Calculated properties

At the DFT-LDA level, rhombohedral cadmium germanium nitride (R-3m, no. 166) (remark: doubtful) shows an ε(0) of 44.
According to GGA-PBEsol, rhombohedral ZnK4As2 (R-3m, no. 166) (-1% biaxial strain in the (0001) plane) has a length of lattice vector a of 5.631 Å, a c lattice constant of 26.81 Å, a mass per unit volume of 2.515 g/cm^3, a mean nearest-neighbor separation of 2.891 Å, a shortest center-to-vertex distance in the Zn coordination polyhedron of 2.291 Å and a longest Zn–neighbour distance in the first coordination sphere of 2.291 Å. When unstrained ZnK4As2 (R-3m) is measured, a = 5.753, c = 26.866 Å (293 K, diffraction structure refinement).
At the GGA-PBE level, B1 cadmium sulphide (remark: doubtful: it includes the strain energy of another functional's geometry) shows a total energy per atom referenced to the wurtzite (B4) structure of 136.4 meV atom⁻¹.
According to GW (G₀W₀@PBEsol), rhombohedral ScLiS2 (R-3m, no. 166) (at 8 GPa) has a theoretical Eg of 2.4 eV.
At the r2SCAN meta-GGA level, cubic AlTi3Ge (Pm-3m, no. 221) shows a bulk elastic modulus of 97 GPa.
At the PET-OMAD-S (machine-learned potential) level, zinc-blende aluminum phosphide (F-43m, no. 216) shows a bulk elastic modulus of 83 GPa. In the lab, AlP (F-43m) shows a bulk modulus of 95 GPa.
At the GGA-PBE level, tetragonal Cu2CoTi (P4mm, no. 99) (remark: doubtful) shows a density of states within about 0.2 eV of the Fermi energy of 0.544 states/eV per atom.
According to GGA-PBE, tetragonal RuGe2 (I4/mmm, no. 139) (remark: doubtful: it includes the strain energy of another functional's geometry) has a ΔEf of 0.1 eV/atom.
At the WC level, rhombohedral NaNCO (R3m, no. 160) (-1.2% biaxial strain in the (0001) plane) shows an elastic strain energy of 0.721 meV atom⁻¹ and an average in-plane normal stress (+ tensile, − compressive) of -0.468 GPa.
According to PET-OMAD-S (machine-learned potential), cubic zirconium nitride (+0.5% uniaxial strain along [110]) has a mean atomic volume of 12 Å3/atom. Experimentally, unstrained ZrN (Fm-3m) has a volume of 11.99 Å³/atom (diffraction).
At the PET-OMAD-S+D3(BJ) (machine-learned potential) level, rhombohedral ordered Sc0.25In0.5Ga0.25N (R-3m, no. 166) shows a ΔEf of -0.6 eV/atom.
At the r2SCAN meta-GGA level, C15 Mo2Zr (at 5 GPa) shows a density of states within about 0.2 eV of the Fermi energy of 0.503 states/eV per atom, a direction-averaged ωp of 5.226 eV and a ρ × λ (directional average) of 11.64 10⁻¹⁶ Ω m².
According to r2SCAN meta-GGA, Pb2SnSe2Te (I4/mmm) has a mean atomic volume of 30 Å3/atom.
At the PET-OMAD-S (machine-learned potential) level, 2H-copper scandium oxide shows a lowest ω_opt(Γ) (< 0 if imaginary) of 28.71 cm⁻¹.
According to MACE-MPA-0 (machine-learned potential), cubic CaC6 (Pm-3m, no. 221) has a mean atomic volume of 7 Å3/atom.
According to DFT-LDA, cubic barium fluoride (Fm-3m, no. 225) has a theoretical direct gap Eg,dir of 6.705 eV. Experiment gives it a smallest direct gap of 11.0 eV (fluorite, single crystal, Γ15-Γ1 interband transition, above exciton peak, reflection spectra).
At the GGA-PBE level, VNbCN (Pmm2) shows a mean atomic volume of 10 Å3/atom.
At the r2SCAN meta-GGA level, rhombohedral VAlC2 (R-3m, no. 166) shows a ΔEf of -0.1 eV/atom.
According to DFT-LDA, cubic Pb3La (Pm-3m, no. 221) has a mean atomic volume of 28 Å3/atom. Measurements on Pb3La (Pm-3m) find a volume of 30.16 Å³/atom (diffraction).
According to PET-OMat-S (machine-learned potential), cubic NiRuWTi (F-43m, no. 216) has a lowest ω_opt(Γ) (< 0 if imaginary) of 65.81 cm⁻¹.
At the GGA-PBEsol level, Sc2BSi2 (I4/mmm) shows a lowest ω_opt(Γ) (< 0 if imaginary) of -65.14 cm⁻¹.
According to GGA-PBEsol, AlIn2P2As (I-4m2) (remark: without LO-TO splitting) has a maximum zone-center phonon frequency (no LO-TO splitting) of 395 cm⁻¹.
At the DFT-LDA level, Pb (Fm-3m) shows a density of states within about 0.2 eV of the Fermi energy of 0.494 states/eV per atom and a ⟨vF⟩ of 14.15 10⁵ m/s.
At the GGA-PBEsol level, SrSb (P-62m) shows a shear modulus (VRH average) of 20.31 GPa, an E_VRH of 51.11 GPa, a second-order elastic constant C11 of 63.30 GPa, a second-order elastic constant C12 of 29.79 GPa, a second-order elastic constant C44 of 23.82 GPa and a Poisson's ratio (Voigt–Reuss–Hill average) of 0.258.